| Formula | Symmetry | Case | Method | Remark | Result | expt. |
|---|---|---|---|---|---|---|
| CdHg2Te3 | C2, no. 5 | -1.2% biaxial strain in the (001) plane | PET-MAD-S 1.6 (machine-learned potential) | - | atomic volume 32.7 Å³/atom | - |
| rutile GeO2 | P42/mnm | - | DFT (r2SCAN) | - | bulk modulus K 255 GPa | bulk modulus 259 GPa (single crystal, ultrasonics) |
| TaScSb2Cl2 | P2/m, no. 10 | at 4 GPa | PBE+D3(BJ) | - | atomic volume 21.2 Å³/atom | - |
| ordered CdS0.75Te0.25 | P3m1, no. 156 | -3.6% biaxial strain in the (0001) plane, other dimensions held | DFT (LDA) | - | strain-induced change in total energy 31.28 meV atom⁻¹; ⟨σ∥⟩ (tension positive) -5.726 GPa | - |
| Bi3SbTe6 | R3m | -3% biaxial strain in the (0001) plane | HSEsol | - | calculated band gap 0.33 eV | - |
| Ti3La2Na2O10 | I4/mmm, no. 139 | - | DFT-PBEsol | - | lattice parameter a 3.829 Å; cell length c 28.48 Å; ρ_calc 4.990 g/cm3; mean nearest-neighbour (NN) spacing 2.000 Å; shortest O–X distance (X in the first shell) 1.743 Å; maximum first-shell O–neighbour separation r_max 1.959 Å | a = 3.836, c = 28.538 Å (powder XRD) |
| Bi2CoLi6 | P-62m, no. 189 | - | PET-OMat-S (machine-learned potential) | - | atomic volume 19.5 Å³/atom | - |
| Ru3PrC2 | P6/mmm, no. 191 | - | LAK | doubtful | near-Fermi-level density of states (DOS, window half-width ≈ 0.2 eV) 0.781 states/eV per atom | - |